DFT results

At the DFT-LDA level, GeGaSbS4 (space group I-4m2) shows a volume of 20.3 Å³/atom. According to DFT (PBEsol), YScAl2O6 (space group P2_1/c) has a hole mass (harmonic mean over directions) of 1.159 m_e. At the DFT-LDA level, Zn3S2Se (space group I-4m2) (-1.5% biaxial strain in the (001) plane) shows a mean electron effective mass of 0.14 m_e. At the DFT (PBE) level, ZrNb7 (space group P2/m) (-0.75% biaxial strain in the (100) plane) shows a density of states within about 0.2 eV of the Fermi level of 1.521 states/eV per atom. According to revPBE+D3(BJ), CuInO2 (space group P4mm) (at 12 GPa) has a density of states within about 0.2 eV of the Fermi level of 0.236 states/eV per atom and a mean Fermi velocity of 6.594 10⁵ m/s. According to PBEsol+D3(BJ), InSbO2Te2 (space group Cmmm) has a density of states within about 0.2 eV of the Fermi level of 0.306 states/eV per atom. According to PBE+D3(BJ), CdI2-type HfSe2 (+3% biaxial strain in the (0001) plane, other dimensions held) has a calculated smallest direct gap of 1.253 eV. Experiment gives unstrained HfSe2 (1T, P-3m1) a smallest direct gap of 2.02 eV (reflectivity). According to PET-OMAD-S+D3(BJ) (machine-learned potential), ordered Zr0.5Ti0.5NI (space group Pmm2) has a bulk modulus of 57 GPa. At the GW (G₀W₀@PBE) level, ordered MoS0.5SeTe0.5 (space group P3m1) (-1.6% biaxial strain in the (0001) plane) shows a calculated smallest direct gap of 1.372 eV. At the HSE06@PBE level, Be3ZnO4 (space group Amm2) (+1.5% uniaxial strain along [010]) shows a calculated band gap of 5.41 eV. At the DFT (PBE) level, PbHgSe2 (space group P-6m2) shows a calculated band gap of 0.00 eV. According to GFN1-xTB (tight binding), ordered W0.25Mo0.75S1.5Se0.5 (space group P3m1) (+2% biaxial strain in the (0001) plane) (remark: doubtful: it relaxed to a cell whose proportions differ from the given one's by over 8%) has an energy relative to the unstrained cell of 8.083 meV/atom and a mean in-plane stress, positive in tension of 3.487 GPa. At the optB86b-vdW level, GeSc2S2Te2 (space group R3m) shows a calculated band gap of 0.00 eV. According to PET-OMat-S+D3(BJ) (machine-learned potential), wurtzite CuCl (space group P63mc) (+2% uniaxial strain along [1-100]) (remark: without LO-TO splitting) has a highest zone-center phonon frequency of 276 cm-1. In the lab, unstrained CuCl (F-43m) shows a highest zone-centre phonon of 173 cm⁻¹ (single crystal, 80 K, Raman). At the GW (G₀W₀@LDA) level, RbNaSe (space group F-43m) shows a calculated smallest direct gap of 3.181 eV. According to DFT (PBEsol), CaZnO2 (space group P3m1) (-4.5% biaxial strain in the (11-20) plane) has a calculated smallest direct gap of 1.563 eV. At the DFT (PBE) level, ordered Mg0.8Zn0.2Se (space group I4/m) shows a formation energy of -1.06 eV/atom. According to TPSS, KScNb2O6 (space group P4/mmm) (at 20 GPa) has a density of states within about 0.2 eV of the Fermi level of 0.434 states/eV per atom. According to HSE06@PBE, Cd2ZnSeTe2 (space group P3m1) has a calculated smallest direct gap of 1.144 eV. According to revTPSS, TiWAl4 (space group Amm2) has a density of states within about 0.2 eV of the Fermi level of 0.600 states/eV per atom. According to MACE-MPA-0 (machine-learned potential), C15 YAl2 (at 0.5 GPa) has a volume of 20.2 Å³/atom. At the DFT-LDA level, δ-NbN shows a formation energy of -1.37 eV/atom. Experiment gives NbN (hexagonal) a formation enthalpy of -56.8 kcal/mol. At the HSE06+D3(BJ) level, zinc-blende CdTe (space group F-43m) shows a calculated band gap of 1.55 eV. When it is measured, the band gap is 1.45 eV (cubic). According to WC, Nb2O4Se (space group C2/m) (at 6 GPa) has a density of states within about 0.2 eV of the Fermi level of 0.384 states/eV per atom. At the DFT (PBEsol) level, Cs2SbCl6 (space group I4_1/amd) (-4.5% biaxial strain in the (100) plane, other dimensions held) shows an energy relative to the unstrained cell of 14.42 meV/atom and a mean in-plane stress, positive in tension of -1.833 GPa. At the PBEsol0 level, 10H-ZnS shows a calculated smallest direct gap of 3.788 eV. In the lab, ZnS (sphalerite, F-43m) shows a band gap of 3.6 eV (at Γ). According to DFT (PBEsol), GaAl2PAs2 (space group P3m1) has a formation energy of -0.43 eV/atom. At the PBEsol+SOC level, ThSn (space group Pm-3m) (remark: without LO-TO splitting) shows a highest zone-center phonon frequency of 118 cm-1. According to MACE-MPA-0 (machine-learned potential), Fe3Co4Ni2Si3 (space group P-3m1) has a formation energy of -0.32 eV/atom. At the HSE06@PBE level, inverse spinel Zn2SnO4 (space group Imma) shows a calculated smallest direct gap of 2.813 eV. At the DFT (PBEsol) level, CsRbZrF6 (space group P-3m1) (P-3m1 order with 0% unlike pairs) shows a volume of 18.2 Å³/atom. At the GW (G₀W₀@PBE) level, rock-salt AgBr (space group Fm-3m) shows a calculated band gap of 1.84 eV. When it is measured, the band gap is 2.69 eV (4.2 K, optical absorption).